First-principles data

* In8SeS4Te3 (Cmm2, No. 35), +0.75% uniaxial strain along [001]: PBEsol cell length a 6.756 angstrom, b lattice parameter 11.41 angstrom, c 11.29 angstrom, ρ 5.755 g/cm^3, average distance from each atom to its closest neighbor 2.766 angstrom, shortest In nearest-neighbour distance 2.499 angstrom
* Zr4Al3C6 (P63/mmc), +1.5% uniaxial strain along [0001]: r2SCAN cell length a 3.340 angstrom, c 33.54 angstrom, ρ 5.310 g/cm^3, average distance from each atom to its closest neighbor 2.176 angstrom, shortest C nearest-neighbour distance 1.928 angstrom, maximum distance from C to its first-shell neighbors 2.409 angstrom
* silicon(IV) oxide (Pna21, No. 33): PBE cell length a 5.136 angstrom, b lattice parameter 7.129 angstrom, c 5.098 angstrom, ρ 2.138 g/cm^3, average distance from each atom to its closest neighbor 1.625 angstrom, shortest Si nearest-neighbor distance 1.625 angstrom; vs observed: SiO2 (phase not stated): density = 2.65 g/cm³ (crystalline)
* SbAsTa2O8 (P1): PBEsol cell length a 5.166 angstrom, b lattice parameter 5.531 angstrom, c 5.532 angstrom, ρ 7.303 g/cm^3, average distance from each atom to its closest neighbor 1.912 angstrom
* Nb2P5 (Pnma, No. 62), -1% biaxial strain in the (001) plane: PBE cell length a 16.65 angstrom, b lattice parameter 3.323 angstrom, c 7.975 angstrom, ρ 5.127 g/cm^3, average distance from each atom to its closest neighbor 2.401 angstrom, shortest Nb nearest-neighbour distance 2.482 angstrom; vs observed: Nb2P5 (orthorhombic high-pressure phase, quenched, Pnma): a = 16.727, b = 3.345, c = 7.909 Å (single crystal, 150 K, Pnma setting, single-crystal X-ray diffraction, on the paper's own axes)
* CoPd3Ni2 (C2/m, No. 12), -4.5% uniaxial strain along [001]: LDA cell length a 13.59 angstrom, b lattice parameter 2.700 angstrom, c 4.213 angstrom, ρ 11.23 g/cm^3, average distance from each atom to its closest neighbor 2.500 angstrom, shortest Pd nearest-neighbour distance 2.499 angstrom
* Hf2W (Cmmm, No. 65), -1.2% uniaxial strain along [010]: PBEsol cell length a 3.322 angstrom, b lattice parameter 14.23 angstrom, c 4.788 angstrom, ρ 15.88 g/cm^3, average distance from each atom to its closest neighbor 2.804 angstrom, shortest W nearest-neighbour distance 2.635 angstrom
* TiNb (Cmmm, No. 65): PBEsol cell length a 3.219 angstrom, b lattice parameter 4.581 angstrom, c 4.584 angstrom, ρ 6.915 g/cm^3, average distance from each atom to its closest neighbor 2.800 angstrom
* CuIn2 (P-3m1, No. 164): PBEsol cell length a 3.321 angstrom, c 6.302 angstrom, ρ 8.088 g/cm^3, average distance from each atom to its closest neighbor 2.691 angstrom
* IrPtCo2Cu2 (P3m1, No. 156), +0.5% uniaxial strain along [0001]: PBEsol cell length a 2.622 angstrom, c 25.14 angstrom, ρ 14.03 g/cm^3, average distance from each atom to its closest neighbor 2.528 angstrom, shortest Pt nearest-neighbour distance 2.613 angstrom, maximum distance from Pt to its first-shell neighbors 2.685 angstrom
* SnGeSi10 (Cm): PBEsol cell length a 17.09 angstrom, b lattice parameter 3.916 angstrom, c 7.838 angstrom, ρ 3.071 g/cm^3, average distance from each atom to its closest neighbor 2.375 angstrom, β (conventional cell) 103.3 deg
* Ca2FeNiO5 (Ima2, No. 46): PBE+U cell length a 14.85 angstrom, b lattice parameter 5.666 angstrom, c 5.315 angstrom
* ordered Zr0.5Ti0.5O2 (P-4m2, No. 115): PBE cell length a 3.510 angstrom, c 5.264 angstrom, ρ 5.200 g/cm^3, average distance from each atom to its closest neighbor 1.987 angstrom; vs observed: Zr0.5Ti0.5O2 (orthorhombic, Pbcn): density = 5.15 g/cm³ (theoretical density from unit cell)
* Cs5LiSe3 (P-62m, No. 189), at 2 GPa: PBE cell length a 9.146 angstrom, c 4.907 angstrom, ρ 4.244 g/cm^3, average distance from each atom to its closest neighbor 3.051 angstrom, average distance from the Cs site to its first coordination shell 3.541 angstrom
* CsScFeF6 (Imma, No. 74): PBE+U cell length a 7.512 angstrom, b lattice parameter 7.812 angstrom, c 10.99 angstrom
* RuPtP2F2 (P3m1), at 1.5 GPa: rev-vdW-DF2 cell length a 3.408 angstrom, c 9.553 angstrom, ρ 6.844 g/cm^3, average distance from each atom to its closest neighbor 2.283 angstrom